First-principles data

PBE+U gives NaMnCu2F7 [C2/c] a lattice parameter a of 12.56 Å, a cell length b of 7.685 Å, a lattice parameter c of 7.049 Å and a lattice angle β of the conventional cell of 122.4 degrees. DFT (LDA) gives Nb3Hf5 [Pm, No. 6] a lattice parameter a of 5.416 Å, a cell length b of 2.919 Å, a lattice parameter c of 9.845 Å, a density of 12.50 g/cm3, an average distance from each atom to its closest neighbor of 2.783 Å and a lattice angle β of the conventional cell of 91.55 degrees. rev-vdW-DF2 predicts that MoAsBr [P-6m2, No. 187] has a lattice parameter a of 3.176 Å, a lattice parameter c of 13.71 Å, a density of 6.952 g/cm3 and an average distance from each atom to its closest neighbor of 2.626 Å. DFT-PBE gives InAg2Mg [Fm-3m, No. 225] (-1.5% [111] uniaxial strain) a lattice parameter a of 6.750 Å, a density of 7.666 g/cm3, an average distance from each atom to its closest neighbor of 2.885 Å, a minimum first-shell coordination distance d_min of Ag of 2.882 Å, a maximum first-shell Ag–neighbour separation r_max of 2.936 Å and an average transverse strain of 0.312 %. DFT (r2SCAN) gives WTa3O8 [Cm] (at 6 GPa) a lattice parameter a of 12.88 Å, a cell length b of 3.873 Å, a lattice parameter c of 6.686 Å, a density of 9.167 g/cm3, an average distance from each atom to its closest neighbor of 1.919 Å and a ⟨d⟩ from the W site to its 7 NNs of 2.115 Å. DFT-PBEsol predicts that PtNiTe2 [R3m] (-1.6% biaxial strain in the (0001) plane) has a lattice parameter a of 3.807 Å, a lattice parameter c of 19.57 Å, a density of 10.32 g/cm3, an average distance from each atom to its closest neighbor of 2.514 Å, a minimum first-shell coordination distance d_min of Pt of 2.563 Å and a maximum first-shell Pt–neighbour separation r_max of 2.590 Å. PBE+D3(BJ) gives WSeTe [P-6m2, No. 187] a lattice parameter a of 3.385 Å, a lattice parameter c of 13.28 Å, a density of 9.839 g/cm3, an average distance from each atom to its closest neighbor of 2.631 Å, a minimum first-shell coordination distance d_min of Se of 2.555 Å and a maximum first-shell Se–neighbour separation r_max of 2.555 Å. PBE+D3(BJ) predicts that WCu2S2Se2 [Fmm2, No. 42] (+1.6% [010] uniaxial strain) has a lattice parameter a of 7.575 Å, a cell length b of 7.940 Å, a lattice parameter c of 10.14 Å, a density of 5.803 g/cm3, an average distance from each atom to its closest neighbor of 2.297 Å and a minimum first-shell coordination distance d_min of Se of 2.373 Å. DFT-PBEsol gives Mn2STe [R-3m, No. 166] (+2.4% [0001] uniaxial strain) a lattice parameter a of 3.699 Å, a lattice parameter c of 18.48 Å, a density of 6.134 g/cm3, an average distance from each atom to its closest neighbor of 2.544 Å, a minimum first-shell coordination distance d_min of Te of 2.859 Å and a maximum first-shell Te–neighbour separation r_max of 2.859 Å. DFT (r2SCAN) gives Al4Cu15 [P4/mmm, No. 123] a lattice parameter a of 3.612 Å, a lattice parameter c of 17.92 Å, a density of 7.535 g/cm3, an average distance from each atom to its closest neighbor of 2.517 Å, a minimum first-shell coordination distance d_min of Cu of 2.414 Å and a maximum first-shell Cu–neighbour separation r_max of 2.588 Å. DFT-PBEsol gives B8 BaO a lattice parameter a of 3.746 Å, a lattice parameter c of 6.538 Å, a density of 6.410 g/cm3, an average distance from each atom to its closest neighbor of 2.711 Å, a minimum first-shell coordination distance d_min of Ba of 2.711 Å and a maximum first-shell Ba–neighbour separation r_max of 2.711 Å. In experiments on BaO (Fm-3m), the density is 5.992 g/cm³. DFT-PBE gives NiSr2Ge2Si [Fddd, No. 70] a lattice parameter a of 8.321 Å, a cell length b of 14.42 Å and a lattice parameter c of 18.76 Å. DFT-PBEsol predicts that WZ AlAs has a lattice parameter a of 4.011 Å, a lattice parameter c of 6.593 Å, a density of 3.685 g/cm3, an average distance from each atom to its closest neighbor of 2.459 Å, a minimum first-shell coordination distance d_min of As of 2.459 Å and a maximum first-shell As–neighbour separation r_max of 2.469 Å. When AlAs (phase not stated) is measured, the density is 3760 kg/m³ (4 K). DFT-PBEsol gives FeBi2ScO6 [R3, No. 146] ((0001) biaxial strain, ε = +0.75%) (remark: not the ground state) a lattice parameter a of 5.683 Å, a lattice parameter c of 13.98 Å, a density of 7.830 g/cm3, an average distance from each atom to its closest neighbor of 2.059 Å, a minimum first-shell coordination distance d_min of O of 1.957 Å and a maximum first-shell O–neighbour separation r_max of 2.514 Å. DFT-PBEsol predicts that Sb [Pm-3m, No. 221] has a lattice parameter a of 3.068 Å, a density of 7.003 g/cm3 and an average distance from each atom to its closest neighbor of 3.068 Å. As measured, it has a = 3.16 Å (diffraction). As measured, Sb (hexagonal, R-3m) has a density of 6.684 g/cm³ (298 K). DFT-PBE predicts that Ru4Mn2NbTa [R-3m, No. 166] ((0001) biaxial strain, ε = -1%) has a lattice parameter a of 4.337 Å, a lattice parameter c of 21.62 Å, a density of 11.15 g/cm3, an average distance from each atom to its closest neighbor of 2.660 Å, a minimum first-shell coordination distance d_min of Ru of 2.659 Å and a maximum first-shell Ru–neighbour separation r_max of 2.706 Å.